{"compound": "potassium bromate (KBrO₃)", "space_group": "R3m", "method": "GGA-PBEsol", "volumetric mass density [g cm⁻³]": 3.332, "average nearest-neighbor distance [Å]": 1.915, "unit-cell parameter a [Å]": 5.927, "c-axis lattice parameter [Å]": 8.207, "average distance from the Br site to its 6 nearest neighbors [Å]": 2.231, "experiment": "density 3.27 g/cm³, a = 6.011, c = 8.152 Å"}
{"compound": "Hf3TiC4", "space_group": "Pm-3m", "method": "GGA-PBEsol", "volumetric mass density [g cm⁻³]": 11.19, "average nearest-neighbor distance [Å]": 2.271, "unit-cell parameter a [Å]": 4.541, "avg. distance from Ti to its 6 NNs [Å]": 2.271, "avg. distance from Hf to its 6 NNs [Å]": 2.271}
{"compound": "HfTi₂CN₂", "space_group": "P3̄m1", "method": "GGA-PBEsol", "volumetric mass density [g cm⁻³]": 8.457, "average nearest-neighbor distance [Å]": 2.164, "unit-cell parameter a [Å]": 3.088, "c-axis lattice parameter [Å]": 7.469, "average distance from the Ti site to its 6 nearest neighbors [Å]": 2.165}
{"compound": "Mo3W", "space_group": "Fm-3m", "method": "GGA-PBEsol", "volumetric mass density [g cm⁻³]": 12.68, "average nearest-neighbor distance [Å]": 2.717, "unit-cell parameter a [Å]": 6.276, "avg. distance from Mo to its 8 NNs [Å]": 2.717, "avg. distance from W to its 8 NNs [Å]": 2.717}
{"compound": "m-hafnium dioxide", "method": "GGA-PBEsol", "volumetric mass density [g cm⁻³]": 10.32, "average nearest-neighbor distance [Å]": 2.065, "unit-cell parameter a [Å]": 5.078, "b [Å]": 5.157, "c-axis lattice parameter [Å]": 5.246, "conventional-cell β [°]": 99.65, "experiment": "density 10.108 g/cm³ (monoclinic, baddeleyite type, 298 K, X-ray density), a = 5.117, b = 5.175, c = 5.291 Å (on the paper's own axes)"}
{"compound": "pyrite-type magnesium ditelluride", "space_group": "Pa3̄", "method": "GGA-PBEsol", "volumetric mass density [g cm⁻³]": 5.412, "average nearest-neighbor distance [Å]": 2.822, "unit-cell parameter a [Å]": 7.000, "average distance from the Mg site to its 6 nearest neighbors [Å]": 2.928, "experiment": "a = 7.025 Å (diffraction)"}
{"compound": "RbNa2", "space_group": "P-3m1", "method": "GGA-PBEsol", "volumetric mass density [g cm⁻³]": 1.419, "average nearest-neighbor distance [Å]": 3.933, "unit-cell parameter a [Å]": 6.551, "c-axis lattice parameter [Å]": 8.275, "avg. distance from Rb to its 8 NNs [Å]": 4.076, "avg. distance from Na to its 8 NNs [Å]": 4.044}
{"compound": "wurtzite zinc(II) selenide", "space_group": "P6₃mc", "method": "r²SCAN", "volumetric mass density [g cm⁻³]": 5.269, "average nearest-neighbor distance [Å]": 2.452, "unit-cell parameter a [Å]": 3.998, "c-axis lattice parameter [Å]": 6.571, "min. NN distance for Zn [Å]": 2.452, "experiment": "density 5.26 g/cm³ (wurtzite, 300 K), a = 4.003, c = 6.54 Å (single crystal)"}
{"compound": "SrCaPd₄P₄", "space_group": "Cmmm", "method": "GGA-PBEsol", "volumetric mass density [g cm⁻³]": 6.716, "average nearest-neighbor distance [Å]": 2.492, "unit-cell parameter a [Å]": 5.892, "b [Å]": 9.641, "c-axis lattice parameter [Å]": 5.896, "avg. distance from Sr to its 16 NNs [Å]": 3.171}
{"compound": "TiCuCoAl", "space_group": "P4mm", "method": "GGA-PBEsol", "volumetric mass density [g cm⁻³]": 6.474, "average nearest-neighbor distance [Å]": 2.495, "unit-cell parameter a [Å]": 2.805, "c-axis lattice parameter [Å]": 6.431, "average distance from the Cu site to its 14 nearest neighbors [Å]": 2.759}
{"compound": "Li₈Se₃S", "space_group": "Pm3̄m", "method": "GGA-PBEsol", "volumetric mass density [g cm⁻³]": 2.658, "average nearest-neighbor distance [Å]": 2.513, "unit-cell parameter a [Å]": 5.874, "avg. distance from S to its 8 NNs [Å]": 2.498, "avg. distance from Se to its 8 NNs [Å]": 2.559}
{"compound": "AlCu", "space_group": "P4/mmm", "method": "GGA-PBEsol", "volumetric mass density [g cm⁻³]": 5.773, "average nearest-neighbor distance [Å]": 2.578, "avg. distance from Cu to its 12 NNs [Å]": 2.662, "avg. distance from Al to its 12 NNs [Å]": 2.662, "experiment": "AlCu (η, C2/m): density 5.31 g/cm³"}
{"compound": "L12 Ag₃Mg", "method": "GGA-PBEsol", "volumetric mass density [g cm⁻³]": 8.515, "average nearest-neighbor distance [Å]": 2.884, "unit-cell parameter a [Å]": 4.079, "average distance from the Mg site to its 12 nearest neighbors [Å]": 2.884, "experiment": "a = 4.109 Å (diffraction)"}
{"compound": "TiCoIr₂", "space_group": "P4mm", "method": "GGA-PBEsol", "volumetric mass density [g cm⁻³]": 15.08, "average nearest-neighbor distance [Å]": 2.495, "unit-cell parameter a [Å]": 3.153, "c-axis lattice parameter [Å]": 5.439, "mean distance between the Ir site and its first-shell neighbors [Å]": 2.746}
{"compound": "TiMoC", "space_group": "P3m1", "method": "r²SCAN", "volumetric mass density [g cm⁻³]": 6.875, "average nearest-neighbor distance [Å]": 2.115, "unit-cell parameter a [Å]": 3.005, "c-axis lattice parameter [Å]": 4.814, "average distance from the Mo site to its 3 nearest neighbors [Å]": 2.124}
{"compound": "Li₂MgTl", "space_group": "Fm3̄m", "method": "GGA-PBEsol", "volumetric mass density [g cm⁻³]": 5.434, "average nearest-neighbor distance [Å]": 2.887, "unit-cell parameter a [Å]": 6.668, "average distance from the Tl site to its 8 nearest neighbors [Å]": 2.887, "experiment": "a = 6.796 Å (diffraction)"}